Formula & Symmetry & Case & Functional & Remark & Result & expt. \\
\hline
β-GaS & No. 194 & - & r2SCANh & - & calculated direct gap E_g,dir 2.653 eV & smallest direct gap = 3.05 eV \\
TaNbC2 & P4/mmm & +0.75% uniaxial strain along [110] & DFT (PBEsol) & - & electronic density of states near the Fermi level (within about 0.2 eV) 0.331 states/eV per atom; average Fermi velocity 8.686 10⁵ m/s; E(ε) − E(0) 1.039 meV per atom; longitudinal stress in uniaxial tension (+) or compression (−) 4.367 GPa & - \\
TiO2 & No. 137 & keeping the HfO2 lattice & CHGNet 0.3.0 (machine-learned potential) & - & lowest zone-centre optic mode frequency (negative when imaginary) -102.9 cm⁻¹ & - \\
CsAsF6 & No. 148 & keeping the CsSbF6 lattice & DFT (PBEsol) & doubtful & lowest zone-centre optic mode frequency (negative when imaginary) 55.50 cm⁻¹ & - \\
AlB3As4 & Amm2 & - & optB86b-vdW & - & CBM effective mass 0.31 mₑ & - \\
β′-AgZn & - & - & DFT-LDA & - & volume 14.5 Å^3/atom & volume = 15.72 Å³/atom (diffraction) \\
CdNiGe2O4 & No. 8 & keeping the CdSnGe2O4 lattice & rev-vdW-DF2 & - & electronic density of states near the Fermi level (within about 0.2 eV) 0.213 states/eV per atom; spin polarisation near the Fermi level 5.21 %; max. atomic spin moment m_s 1.371 μ_B & - \\
HfAg3 & No. 221 & - & DFT (PBE) & - & lowest zone-centre optic mode frequency (negative when imaginary) 73.51 cm⁻¹ & - \\